Crystal	Symmetry	Case	Theory	Computed band gap [eV]	experiment
wurtzite cadmium(II) sulfide	-	-	GW (G0W0@PBE)	2.1	band gap 2.5 eV (wurtzite)
rock-salt magnesia	-	-	r²SCAN	5.4	band gap 7.8 eV
HfTi3Ge2Si6	P2, monoclinic	-	DFT-LDA	0.0	-
Pb6C5Ge	P3m1, trigonal	-	r²SCAN+rVV10	0.0	-
Cs2GeF6	Fm-3m	-	PBE0@PBE	9.4	-
CsRb3Cl2Br2	I4/mmm, tetragonal	-	HSE06@PBE	5.6	-
SnSi5C6	P3m1	-1.2% biaxial strain in the (0001) plane	HSE06@PBE	1.6	-
In3GaAl2N6	P3m1, trigonal	-	GGA-PBEsol	0.4	-
HfWO5	I4mm, tetragonal	-	r²SCAN	1.8	-
Zr3Ge3N8	R-3m	-	mBJ	2.2	-
ordered GaTe0.5Se0.5	P-6m2, hexagonal	at 2 GPa	DFT-LDA	0.2	GaTe0.5Se0.5 (alloy, monoclinic, C2/m): band gap 1.8 eV (nanostructure, photoluminescence)
Au3Cu3Sn5Sb	P3m1	-	WC	0.0	-
3R-ScCuO2	-	-	HSE06+D3(BJ)-ATM	3.6	optical gap 3.88 eV (3-layer polytype, powder, UV-vis absorption spectra)
shandite-type Ni3Pb2Se2	R-3m, rhombohedral	+1.5% biaxial strain in the (10-10) plane	GGA-PBE	0.0	-
TiSe2O6	P21/c, monoclinic	-	DFT-LDA	2.3	-
BiGaS3	-	sheet	GGA-PBEsol	1.7	-
InGa5P3As3	Pm, monoclinic	-1.5% uniaxial strain along [100]	HSE06@PBE	1.6	-
ordered CuCl0.25I0.75	Cm, monoclinic	at 2 GPa	DFT-LDA	0.8	-
cubic CsSnBr3	Pm-3m	-	GW (G0W0@PBE)	0.8	-
ordered BaSe0.5S0.5	P4/mmm, tetragonal	+1.2% biaxial strain in the (001) plane	B3PW91	3.4	-
ordered Ge2.5Si0.5N4	I-4, tetragonal	+2.4% biaxial strain in the (001) plane	PBE0@PBE	4.1	-
Cu2O	Pn-3m	+3% biaxial strain in the (111) plane	PBE0	2.6	unstrained Cu2O (Pn-3m): band gap 2.2 eV (0 K)
Al2YLuO6	P3m1	-	r²SCAN+rVV10	3.7	-
ZrTaNb2N4	Pmm2	+1.2% biaxial strain in the (001) plane	GGA-PBE	0.0	-